{"compound": "Hf2TiS5Se", "system": "free-standing 2D crystal, fixed Hf2ZrS5Se cell", "method": "WC", "electron affinity (EA) [eV]": 5.65}
{"compound": "LiTiO2", "space_group": "R3m", "method": "TPSS", "density of states within about 0.2 eV of the Fermi energy [states/eV per atom]": 0.397, "average Fermi velocity [10⁵ m/s]": 3.827}
{"compound": "SrAu2As2", "space_group": "P4/nmm", "method": "SevenNet-l3i5 (machine-learned potential)", "lowest q = 0 optical phonon frequency ν_opt (minus sign if imaginary) [1/cm]": -36.41}
{"compound": "ordered Sn0.5Ge0.25Si0.25", "space_group": "R3m", "method": "DFT (PBEsol)", "average volume per atom [A^3/atom]": 27.7}
{"compound": "rock-salt KCl", "space_group": "Fm-3m", "method": "DFT (r2SCAN)", "ρ_calc [g/cc]": 1.991, "mean nearest-neighbor separation [Å]": 3.144, "lattice parameter a [Å]": 6.289, "mean bond length between the Cl site and its 6 nearest neighbours [Å]": 3.144, "measured": "density = 2 g/cm³ (sylvite, specific gravity), a = 6.29 Å (298 K)"}
{"compound": "CuZn5O6", "space_group": "Cm", "method": "DFT-LDA", "remark": "doubtful", "density of states within about 0.4 eV of the Fermi energy [states/eV per atom]": 0.330}
{"compound": "Gd2CuO4", "space_group": "I4/mmm", "method": "DFT (PBEsol)", "average volume per atom [A^3/atom]": 12.5, "measured": "volume = 12.85 Å³/atom (diffraction)"}
{"compound": "Ta3Ru5B2", "space_group": "P4/mbm", "system": "-2.4% uniaxial strain along [110]", "method": "PET-MAD-S 1.6 (machine-learned potential)", "average volume per atom [A^3/atom]": 13.1}
{"compound": "cubic perovskite CsCdF3", "space_group": "Pm-3m", "system": "[110] axis strained uniaxially by +2%", "method": "DFT (r2SCAN)", "lowest q = 0 optical phonon frequency ν_opt (minus sign if imaginary) [1/cm]": 77.10}
{"compound": "CuZr", "space_group": "Cmcm", "method": "optB86b-vdW", "calculated bandgap energy [eV]": 0.00}
{"compound": "GaAlAsSb", "space_group": "R3m", "method": "rev-vdW-DF2", "average volume per atom [A^3/atom]": 27.0}
{"compound": "Nd2CuO4", "space_group": "I4/mmm", "system": "uniaxial [001] strain of +1.5%, laterally clamped", "method": "DFT-LDA", "calculated bandgap energy [eV]": 0.00}